With PBEsol, we obtain for yttrium antimonide (Y5Sb3) in P63/mcm, hexagonal a unit cell dimension a of 8.863 Å, a c of 6.223 Å, a density ρ of 6.352 g/cm³ and a mean nearest-neighbour distance of 3.045 Å. When it is measured, a = 8.889, c = 6.326 Å (powder X-ray diffraction).
Calculations on zincblende TeZn with PBEsol yield a calculated VBM–CBM gap of 1.25 eV. Experimentally, it has a band gap of 2.28 eV (zincblende, 300 K).
With r²SCAN, we obtain for In3PAs2 in Pmm2 an atomic volume of 27.5 Å³/atom.
Calculations on GaIn5SSe5 in P3m1, trigonal (+1.5% uniaxial deformation along [1-100]) with SevenNet-l3i5+D3(BJ) (machine-learned potential) yield a strain-induced change in total energy of 0.945 meV atom⁻¹ and a uniaxial tensile stress (negative in compression) of 0.725 GPa.
With SevenNet-0 (machine-learned potential), we obtain for sodium vanadium bismuth oxide (NaV4BiO8) in R3m, rhombohedral (remark: doubtful: it relaxed to a cell whose proportions differ from the given one's by over 8%) a minimum optical phonon frequency ω_min at the Γ point (imaginary modes negative) of 91.97 1/cm.
With r²SCAN, we obtain for LaO7ScSi2 in C2, monoclinic an atomic volume of 12.8 Å³/atom.
Calculations on lead germanide (PbGe) in F-43m, cubic with PBEsol yield an atomic volume of 31.4 Å³/atom.
With r²SCAN, we obtain for SrAu5 in P6/mmm a minimum optical phonon frequency ω_min at the Γ point (imaginary modes negative) of 42.19 1/cm.
With PBEsol, we obtain for indium aluminum oxide (InAlO3) in R3c, rhombohedral a hole effective mass mh* harmonically averaged over directions of 2.870 m_e.
With SevenNet-0 (machine-learned potential), we obtain for CNbSiTa in R3m, rhombohedral a minimum optical phonon frequency ω_min at the Γ point (imaginary modes negative) of 134.3 1/cm.
Calculations on the Sr-Pb compound SrPb in Cmcm, orthorhombic with PBEsol yield an atomic volume of 35.4 Å³/atom. Experimentally, it has a volume of 35.66 Å³/atom (diffraction).
With PBEsol, we obtain for BaSrZr2O6 in Amm2 (+1% biaxial strain in the (001) plane, other dimensions held) an effective mass of electrons of 0.52 m_e.
Calculations on SnSi6Ge7 in R3 (-1.6% biaxial strain in the (0001) plane) with SCAN yield a hole effective mass mh* harmonically averaged over directions of 0.157 m_e.
With LDA, we obtain for NbO2SrTe in P4/mmm, tetragonal an elastic stiffness c33 of 173.0 GPa, an elastic stiffness c44 of 10.19 GPa and a Hill-averaged Poisson ratio of 0.325.
With PBE, we obtain for C2NbSi in R3m, rhombohedral an atomic volume of 12.4 Å³/atom.
With LDA, we obtain for titanium palladium nickel silicide (TiPdNi2Si4) in Pm, monoclinic (-2% biaxial strain parallel to (001)) a mean density of states in a window of roughly ±0.2 eV centred on EF of 0.554 states/eV per atom, a strain-induced change in total energy of 5.424 meV atom⁻¹ and a half-trace of the in-plane stress tensor (compression negative) of -3.355 GPa.